| crystal | symmetry | case | functional | ionization energy (IE) calculated with the DD-RSH-CAM hybrid functional [eV] | electron affinity (EA) from the DD-RSH-CAM hybrid functional [eV] | observed |
|---|---|---|---|---|---|---|
| VO(AsO4) | C2 | (001) surface | DD-RSH-CAM, with the vacuum from r2SCAN+rVV10 | 11.39 | 6.40 | - |
| F6 Pb1 Zn1 | R-3 | (01-12) surface, against: GaN | DD-RSH-CAM, with the vacuum from r2SCAN+rVV10 | 14.10 | 6.65 | - |
| Mg1 O3 Se1 | R-3 | (0001) surface | DD-RSH-CAM, with the vacuum from r2SCAN+rVV10 | 7.67 | 0.04 | - |
| Cl6 Li2 Pd1 | P-1 | (001) surface | DD-RSH-CAM, with the vacuum from r2SCAN+rVV10 | 9.54 | 5.75 | - |
| Al1 Ba3 Bi1 O3 | P21/m | (001) surface | DD-RSH-CAM, with the vacuum from r2SCAN+rVV10 | 3.85 | 2.04 | - |
| Be2 Te5 Zn3 | C2 | (100) surface | DD-RSH-CAM, with the vacuum from r2SCAN | 5.50 | 2.43 | - |
| zinc-blende GaP | - | (110) surface | DD-RSH-CAM, with the vacuum from r2SCAN+rVV10 | 5.76 | 3.46 | ionisation energy 6.01 eV ((110) face), electron affinity 3.45 eV (single crystal, (110) face, cleaved surface, approximate preliminary value, photoemission) |
| I2 O1 Ta1 | C2/m | (100) surface | DD-RSH-CAM, with the vacuum from r2SCAN+rVV10 | 5.63 | 3.59 | - |
| C1 O1 Se1 Th2 | P3m1 | (11-20) surface | DD-RSH-CAM, with the vacuum from r2SCAN+rVV10 | 3.77 | 1.74 | - |
| Lu1 O4 Sb1 | Cmmm | (010) surface | DD-RSH-CAM, with the vacuum from r2SCAN+rVV10 | 9.51 | 4.89 | - |
| I2 S2 Ta1 | P-1 | (001) surface | DD-RSH-CAM, with the vacuum from r2SCAN+rVV10 | 5.73 | 3.22 | - |
| TlInCl6 | C2 | (001) surface | DD-RSH-CAM, with the vacuum from r2SCAN+rVV10 | 9.90 | 4.77 | - |